Simulation summary

According to PBEsol, AlB2-type ScB2 has a volume of 9.9 A^3/atom. Experimentally, it has a volume of 10.08 Å³/atom (diffraction).

According to PBE+D3, zinc-blende CdSe (F-43m) has a volume of 28.8 A^3/atom. As measured, CdSe (P63mc) has a volume of 28.05 Å³/atom (diffraction).